Computed values

- SrMnTiSe4 (space group Imma, no. 74), ε_biax = +3% in the (001) plane: PBEsol a 7.927 Å, unit cell dimension b 8.146 Å, c-axis length 11.16 Å, density 4.665 g/cc, nearest-neighbor distance averaged over all atoms 2.579 Å, shortest center-to-vertex distance in the Ti coordination polyhedron 2.534 Å
- NbMoNi6 (space group P-6m2, no. 187): MACE-MPA-0 (machine-learned potential) lowest optical phonon frequency at Γ (imaginary shown as negative) 99.55 cm⁻¹
- Y3Sc4GaN8 (space group Pmmm, no. 47), uniaxial strain ε = +1% along [100]: HSE06+D3(BJ)-ATM computed bandgap energy 1.13 eV
- CdSn2O5 (space group Cmcm, no. 63), ε_biax = -4.5% in the (001) plane: PET-OMat-S (machine-learned potential) volume 14.0 Å³/atom
- PtHg2 (space group P4/mmm, no. 123), uniaxial strain ε = +3% along [110]: WC DOS within ~0.2 eV of E_F 0.339 states/eV per atom
- CuZn5O6 (space group Cm, no. 8): BLYP magnetization M 0.00 μ_B/atom
- MgMn (space group Pm-3m), on the lattice of LiMg: MACE-MPA-0 (machine-learned potential) (remark: without LO-TO splitting) highest optical phonon frequency at Γ 170 cm⁻¹
- WMo3N4 (space group P2/m, no. 10): r²SCAN (remark: doubtful: it includes the strain energy of another functional's geometry) formation enthalpy -0.43 eV/atom
- TaIrTe4, two-dimensional structure: r²SCAN (remark: doubtful: it includes the strain energy of another functional's geometry) formation enthalpy -0.41 eV/atom
- PbSi5C5Sn (space group P3m1, no. 156): PET-OMat-S (machine-learned potential) volume 14.2 Å³/atom
- rock-salt HfN (space group Fm-3m, no. 225): MS2 K_0 295 GPa [expt.: bulk modulus 260 GPa]
- rhombohedral perovskite KNbO3, uniaxial strain ε = -1% along [11-20]: HSE06@PBE computed smallest direct gap 4.649 eV
- Mn3NiCu2Al6 (space group P2/m, no. 10), P = 3 GPa: PBEsol magnetization M 0.51 μ_B/atom
- ZrWTe8 (space group P422, no. 89), under biaxial strain of +2% in the (110) plane, other dimensions fixed: PBE computed bandgap energy 0.00 eV
- GeSSe (space group P6_3mc, no. 186): SCAN computed bandgap energy 0.00 eV
- hcp Cu (space group P6_3/mmc, no. 194), ε_biax = +3% in the (11-20) plane: WC DOS within ~0.2 eV of E_F 0.324 states/eV per atom, avg. Fermi velocity v_F 9.743 10⁵ m/s